- BaScHfAsSe3 (Pnma): r²SCAN bulk elastic modulus 63 GPa
- Y₇Ga₁₆Sb(101̄1) (P6/mmm): r²SCAN γ_surf 0.97 J/m^2
- Rh₄AgIn₅ (P4/m): r²SCAN+rVV10 total magnetic moment per atom 0.00 μB/atom
- MoGa₆Al₇Sb₆As₇O (P1): r²SCAN+rVV10 (remark: the magnetic order is undecided) lowest energy among non-FM spin configurations, referenced to FM -1 meV per magnetic atom
- PtCu₈(3 0 1) (I4/mmm), slab: large: the study of adsorption in BEEF-vdW (on RPBE's structures) BEEF-vdW ensemble uncertainty in the H adsorption energy 0.09 eV, BEEF-vdW ensemble uncertainty in the S adsorption energy 0.17 eV, spread of the difference between the H* and S* binding energies across the BEEF-vdW ensemble 0.14 eV
- Cd₃TeSe₂ (I4̄m2): r²SCAN+rVV10 bulk elastic modulus 50 GPa
- Zr3TiIn4Si6Te2 (P21/m): r²SCAN+rVV10 shear modulus μ 45 GPa, Young's modulus (Y) 111 GPa
- AcVO₄ (P2₁/c): r²SCAN+rVV10 total magnetic moment per atom 0.00 μB/atom
- Cu2Mg10Zn13Te24 (Pm): r²SCAN optical dielectric constant calculated with r2SCAN 6.66
- Ba₂NdReO₆ (C2/m): r²SCAN mean atomic volume 15.6 Å³ per atom
- NiAg₄O (I4/mmm): r²SCAN bulk elastic modulus 113 GPa
- BaCu₂O₄ (P2/m): HSE calculated energy band gap 2.76 eV
- BaZr₄Tc₃As (P4/nmm): r²SCAN surface energy for the energetically favored orientation and termination 0.24 J/m^2, work function of the most stable termination of the lowest-energy surface 2.28 eV
- Ta4Al2C3 (P-3m1), (01-12) surface: r²SCAN electron work function 3.80 eV
- KWO₃(101̄0) (P6₃/mmc): r²SCAN electron work function 2.14 eV
- RaHgTe₂ (I4/mcm): r²SCAN+rVV10 mean atomic volume 40.0 Å³ per atom
- Zr₅CN₄ (R3̄m): GGA-PBEsol total magnetic moment per atom 0.00 μB/atom
- K₇AsS₂ (Cmcm): HSE06+D3 total magnetic moment per atom 0.00 μB/atom
- OsAs₂Se (P2₁/c): GGA-PBEsol mean atomic volume 19.4 Å³ per atom
- Ge₂SiO₆ (C2/m): HSE calculated energy band gap 5.37 eV
- Zn₂ScAlO₅ (P6₃/mmc): r²SCAN total magnetic moment per atom 0.00 μB/atom
- BaEuO₂ (R3̄m): r²SCAN mean atomic volume 18.3 Å³ per atom
- weberite-type Na₂Te₂O₇: r²SCAN total magnetic moment per atom 0.00 μB/atom
- cubic scandium sesquioxide (Ia3̄): r²SCAN shear modulus μ 87 GPa, Young's modulus (Y) 225 GPa [measured: shear modulus = 90.52 GPa (sonic resonance), Young's modulus = 220 GPa (cubic, 293 K)]